DFT results

| compound | space group | system | observed | theory | remark | result |
|---|---|---|---|---|---|---|
| BiAlO3 | R-3 | - | - | r2SCAN+D4 | - | lowest optical phonon at the zone centre (negative if imaginary) 110.7 cm⁻¹ |
| ZnHgS2 | P3m1 | - | - | Stillinger-Weber (force field) | - | bulk modulus 87 GPa |
| Ga2Al2N3As | P3m1 | - | - | DFT-PBE | - | volume 13.6 Å³ per atom |
| ZrMn2GeO6 | R3 | - | - | rigid-ion Morse (force field) | - | elastic constant C44 105.4 GPa; Poisson's ratio (Hill average) 0.286; longitudinal speed of sound in a polycrystal 7.669 km/s; transverse speed of sound in a polycrystal 4.197 km/s; elastic Debye temperature 623.2 K |
| Ti2TaPd3Si3 | Amm2 | +1.5% shear strain between [010] and [100] | - | DFT (LDA) | - | density of states within about 0.2 eV of the Fermi level 0.500 states/eV per atom |
| α-copper indium selenide | - | under uniaxial strain of -3% in the [001] direction | - | DFT-PBEsol | - | energy relative to the unstrained cell 2.505 meV/atom; uniaxial stress, positive in tension -1.056 GPa |
| chalcopyrite lithium gallium ditelluride | - | - | a = 6.338, c = 11.701 Å (chalcopyrite, 300 K, powder XRD) | DFT (r2SCAN) | - | lattice constant a 6.366 Å; lattice constant c 11.85 Å; density 4.590 g/cm³; mean distance to the nearest neighbour 2.664 Å |
| PdCo3 | Pm-3m | - | - | WC | - | magnetic moment 1.38 μB per atom |
| 2H-metallic silver | - | -1.5% biaxial strain parallel to (0001) | - | DFT-PBE | - | lowest optical phonon at the zone centre (negative if imaginary) 61.46 cm⁻¹ |
| MgCAg3 | Pm-3m | - | - | DFT-PBEsol | - | formation energy 0.52 eV per atom |
| GaInSSe | - | nanosheet, under an in-plane biaxial strain of +3% | - | DFT-PBEsol | doubtful | electron affinity 4.75 eV |
| magnesium germanium diarsenide | Pna2_1 | - | - | PET-OMat-S (machine-learned potential) | - | formation energy -0.26 eV per atom |
| InGa3N4 | I4/mmm | - | - | DFT-PBEsol | without LO-TO splitting | highest zone-center phonon 601 cm⁻¹ |
| GaSb | - | sheet | - | DFT (LDA) | doubtful | work function 5.22 eV |
| V3Hf2N5 | R-3m | - | - | RPBE | - | density of states within about 0.2 eV of the Fermi level 0.662 states/eV per atom |
| MoW3Se8 | Imm2 | under uniaxial strain of -3% in the [001] direction | - | GFN1-xTB (tight binding) | - | computed band gap 1.46 eV |
| ZrSiC2 | P3m1 | - | - | DFT-PBEsol | - | electron effective mass 0.50 electron masses |
| pyrochlore LHO | - | - | - | DFT (LDA) | doubtful | electron effective mass 0.88 electron masses |
| WNbSb2 | P-6m2 | - | - | rSCAN | - | density of states within about 0.2 eV of the Fermi level 0.689 states/eV per atom; mean Fermi velocity 3.457 10⁵ m/s |
| Co2Au3In3 | P3m1 | -3% uniaxial strain along [0001] | - | rVV10 | - | mean transverse strain 1.471 % |
| RuLuB | P-62m | - | - | DFT (r2SCAN) | - | density of states within about 0.2 eV of the Fermi level 0.728 states/eV per atom |
| CrAgP2Se6 | - | nanosheet, +3.6% in-plane uniaxial strain perpendicular to the shortest lattice vector, other dimensions fixed | - | hybrid DFT (HSE06) | - | largest spin moment on one atom 3.145 μB |
| Ba2LiNaP2 | P-62m | - | - | PBE+D3(BJ) | - | electron effective mass 0.31 electron masses |
| Sn2SeCTe5 | P3m1 | at 2 GPa | - | rev-vdW-DF2 | doubtful: the result may have an error that comes from the set-up or the analysis | mean distance from the Sn site to its first shell of neighbours 3.029 Å |